Calculated properties

G0W0 from r2SCAN predicts that CaZrN₂ (R3̄m) has a bandgap calculated with G0W0 of 1.49 eV.

G0W0 from r2SCAN gives Ba₃(AsO₄)₂ (R3̄m) a bandgap calculated with G0W0 of 7.33 eV.

G0W0 from r2SCAN predicts that CaBi₃O₆ (C2/c) (atoms: as cut) has a bandgap calculated with G0W0 of 2.22 eV.

G0W0 from r2SCAN gives cation-ordered orthorhombic ZnTiN₂ a bandgap calculated with G0W0 of 3.61 eV.

G0W0 from r2SCAN predicts that PbSb2O6-type CaSb₂O₆ has a bandgap calculated with G0W0 of 5.59 eV. As measured, it has a band gap of 5.0 eV (powder, optical).

G0W0 from r2SCAN predicts that tetragonal SrMoO₄ has a bandgap calculated with G0W0 of 6.18 eV.

G0W0 from r2SCAN gives Cd2SiO4 (Fddd) a bandgap calculated with G0W0 of 3.84 eV.

G0W0 from r2SCAN gives CuAu-ordered GaAlAs₂ a bandgap calculated with G0W0 of 2.12 eV.

G0W0 from r2SCAN predicts that chalcopyrite CdSiAs₂ (I4̄2d) has a bandgap calculated with G0W0 of 1.57 eV. In the lab, CdSiAs2 (I-42d) shows a band gap of 1.6 eV.

G0W0 from r2SCAN gives AlSiCN (P3m1) a bandgap calculated with G0W0 of 4.92 eV.

G0W0 from r2SCAN gives IrF₃ (R3̄c) (atoms: as cut) a bandgap calculated with G0W0 of 3.51 eV.

G0W0 from r2SCAN gives 2H-MoTe₂ (P6₃/mmc) a bandgap calculated with G0W0 of 1.06 eV. When it is measured, the band gap is 1.0 eV (single crystal, resistivity versus temperature).